DFT results

DFT-r2SCAN gives the (101) surface of ScTi4N5 (C2/m) a work function of 2.6 eV.
Experiment gives Eu3Bi2S4F4 (I4/mmm) a saturation moment per atom of 1.291 μB (polycrystal, saturation value of a Brillouin fit to M(H) at 5 K). r2SCAN+rVV10 predicts that Eu3Bi2S4F4 (I4/mmm) (remark: the magnetic order is undecided) has a maximum local magnetic moment of 6.64 μ_B, a μ_0M_s of 0.91 T, an absolute value of the spin polarization at E$_F$ of 84 % and an energetic preference for ferromagnetism over the lowest-lying alternative ordering of 0.0 meV per magnetic atom.
r2SCAN+rVV10 gives LiNbO3-type ZnGeO3 (R3c) a bulk modulus K of 232 GPa.
r2SCAN+rVV10 gives SnSi$_2$O$_6$ (C2/c, monoclinic) a total magnetic moment per atom of 0.0 Bohr magnetons per atom.